DFT results

Q: What does DFT-r2SCAN give for B2 CdY?
A: The calculated density is 6.40 g/cm³, the decomposition energy (negative if stable) is -63 meV atom⁻¹, the E_coh is 2.99 eV/atom and the DOS at the Fermi level is 0.82 per eV per atom.

Task: estimate the DFT-HSE06 result for cubic ordered Cd0.75Zn0.25Se (space group P-43m).
Answer: calculated VBM–CBM gap 1.70 eV

Task: estimate the DFT-r2SCAN result for the (001) surface of Y4As3S (space group I4/mmm).
Answer: surface energy per unit area 0.75 J/m^2

Task: estimate the r2SCAN+U result for tetragonal magnesium manganese molybdenum oxide (Mg7MnMo16O32) (space group I-42m).
Answer: E_f -2.22 eV/atom

Task: estimate the DFT-r2SCAN result for a (0001)-oriented surface of trigonal Mo2Sc18PoO36 (space group P-3).
Answer: ionization potential (IP) 6.89 eV

Task: estimate the DFT-r2SCAN result for the (101) surface of ScAsTe (space group Pnma).
Answer: ionization potential (IP) 4.41 eV

Task: estimate the r2SCAN+rVV10 result for the (210) surface of SbBr3 (space group Pnma).
Answer: surface energy per unit area 0.15 J/m^2

Task: estimate the r2SCAN+rVV10 result for tetragonal intermetallic LaHg2Bi (space group P4/mmm).
Answer: volume 27.7 A^3/atom

Task: estimate the r2SCAN+rVV10 result for scheelite-type TcKO4.
Answer: volume 16.2 A^3/atom
Measurements on it find a volume of 16.99 Å³/atom (diffraction).

Task: estimate the DFT-HSE06 result for tetragonal TlKGeTe5 (space group I4/mcm).
Answer: calculated direct band gap 0.17 eV and calculated band gap with SOC 0.00 eV

Task: estimate the DFT-r2SCAN result for rhombohedral Al4CdSb4Te (space group R3m).
Answer: bulk modulus B 52 GPa

Q: What does DFT-r2SCAN give for Ca24Ru5VO36 (space group P-3) (remark: the magnetic order is undecided)?
A: The maximum atomic magnetic moment μ_max is 1.14 μ_B, the saturation magnetization is 0.04 T and the magnetic energy difference ΔE = E_other − EFM (lowest-energy other order) is -9 meV per magnetic atom.

Q: What does DFT-r2SCAN give for B2 ScRu (space group Pm-3m)?
A: The total magnetic moment per atom is 0.00 Bohr magnetons per atom.

Q: What does DFT-r2SCAN give for interstitial Na (Na_i) in monoclinic Dy2O3 (space group C2/m) (remark: may include the filling of a band)?
A: The binding energy of a single interstitial Na atom is -3.05 eV and the insertion voltage for a single Na atom is -3.05 V.

Q: What does DFT-r2SCAN give for orthorhombic Sc10Ge3Sb3 (space group Amm2)?
A: The calculated density is 4.98 g/cm³, the decomposition energy (negative if stable) is 24 meV atom⁻¹, the E_coh is 4.65 eV/atom and the DOS at the Fermi level is 0.69 per eV per atom.

Q: What does DFT-HSE06 give for Ba2CdSe3 (space group Pnma)?
A: The calculated direct band gap is 2.58 eV and the calculated band gap with SOC is 2.46 eV.

Task: estimate the DFT-r2SCAN result for V16Se15S (space group Fmm2).
Answer: total magnetic moment per atom 0.00 Bohr magnetons per atom

Q: What does DFT-r2SCAN give for a (010)-oriented surface of monoclinic AlCuSeS (space group Cc)?
A: The surface energy per unit area is 0.53 J/m^2.

Task: estimate the HSE06 with spin-orbit coupling where it matters, at 300 K result for cubic scandium gallium oxide (Sc3GaO6) (space group Ia-3) (carriers: electrons).
Answer: electron density-of-states effective mass (HSE06) 0.46 m_e

Task: estimate the DFT-HSE06 result for triclinic cesium niobium indium arsenide (Cs13Nb2In6As10) (space group P-1).
Answer: calculated direct band gap 0.70 eV

Task: estimate the DFT-r2SCAN result for orthorhombic scandium platinum silicide (Sc3PtSi3) (space group Pnma).
Answer: volume 17.2 A^3/atom

Task: estimate the DFT-r2SCAN result for tetragonal thulium cobalt silicide (TmCo2Si2) (space group I4/mmm).
Answer: bulk modulus B 166 GPa

Task: estimate the DFT-r2SCAN result for orthorhombic barium vanadium nitride (BaVN2) (space group Cmce).
Answer: bulk modulus B 94 GPa

Task: estimate the derived from HSE06, and from the study of self-trapping (r2SCAN+rVV10, with the carrier's self-interaction removed), with any spin-orbit correction result for monoclinic PN9S (space group P21/c).
Answer: calculated energy gap, corrected for any spin-orbit coupling, minus the depth of the self-trapped hole (STH) state measured from the VBM 2.86 eV